Computed values

Compound, Space group, System, experimental value, Method, Remark, Computed band gap [eV]
HfZrSe3Te, C2/m, "two-dimensional crystal, 3 layers", -, HISS, -, 0.76
V2MoCr, P4/mmm, -, -, HSE06 hybrid DFT, -, 0.00
Ca2PdAu, -, "thin film exposing the (010) face, about 9 Å thick (on the ordered crystal's own axes), with Pt for the outermost Au", -, DFT (PBEsol), -, 0.00
BaLaNiRuO6, I-4, "(100) surface, 8.3 Å film", -, r²SCAN+rVV10, -, 0.71
MnNi5Zn6, Immm, "(001) surface, 11.3 Å film", -, HISS, -, 0.00
ScBiSe3, P21/m, "(010) surface, 5.9 Å film", -, r2SCAN meta-GGA, -, 0.99
TaW3, Immm, -, -, HISS+SOC, -, 0.00
SnGeTe3(010), Ima2, 18.9 Å film, -, HSE12, -, 0.00
YHfIr2, Immm, -, -, HSE12s, -, 0.00
PtS2, R-3m, "two-dimensional crystal, 1 layer", "PtS2 (1T layered, P-3m1): band gap 1.03 eV (few layers, film, 3.8 nm, 77 K, STS)", rev-vdW-DF2, -, 1.77
RbVOI4, C2/m, -, -, rev-vdW-DF2, -, 0.00
HfZrV2Se8, C2/m, "two-dimensional crystal, 2 layers", -, HSE06+D3(BJ), -, 0.00
CoNiCu2(11-20), P-6m2, 4.9 Å film, -, HSE06 hybrid DFT, -, 0.00
PtPd3, P-6m2, -, -, DFT (PBEsol), -, 0.00
GaAlO3, R3c, -, "GaAlO3 (alloy, R-3c): band gap 6.45 eV (film, XPS energy-loss onset)", r2SCAN meta-GGA, -, 4.74
CsRbNaAs, P63mc, -, -, TASK, -, 1.87
Y4Zr4BiSb3, Amm2, -, -, DFT (PBEsol), -, 0.00
CaCuAl(100), I4/mmm, 6.5 Å film, -, optB86b-vdW, -, 0.00
Au6Ag5Sn, C2/m, "(010) surface, 13.1 Å film", -, r2SCAN meta-GGA, -, 0.00
matlockite-type BiOBr, -, "two-dimensional crystal, 1 layer", "bulk BiOBr (P4/nmm): optical gap 2.64 eV (powder, indirect, diffuse reflectance Tauc plot)", GW (G0W0 from r²SCAN), -, 4.08
PuSb, Fm-3m, -, -, OFR2, -, 0.00
MgZrNi2, -, "thin film exposing the (010) face, about 10 Å thick (on the ordered crystal's own axes), with In for the outermost Mg", -, r2SCAN meta-GGA, -, 0.00
Nb4Mn5Al, P4/mmm, "(110) surface, 8.6 Å film", -, HSE06 hybrid DFT, -, 0.00
Ru3RhCo3(11-20), R3m, 5.2 Å film, -, vdW-DF2, -, 0.00
body-centered cubic Ta(001), -, 14.8 Å film, "bulk Ta (Im-3m): band gap 0 eV (a metal, no gap)", DFT (PBEsol), -, 0.00
Sn2GeSi3C2, Pm, -, -, DFT (PBEsol), -, 0.00
Sc2PdCu2, -, "thin film exposing the (110) face, about 12 Å thick (on the ordered crystal's own axes), with Ag for the outermost Cu", -, HSE06 hybrid DFT, -, 0.00
InGa3PAs3, R3m, "(11-20) surface, 8.1 Å film", -, HSE06 hybrid DFT, -, 1.74
Au3InAl, P21/m, -, -, DFT-LDA, -, 0.00
NiCu6Zn, P4/mmm, -, -, r2SCAN meta-GGA, -, 0.00
Y8O3N, C222, -, -, r2SCAN meta-GGA, -, 0.00
CaO2(010), C2/c, 7.1 Å film, -, TM, doubtful: the result may have an error that comes from the set-up or the analysis, 1.47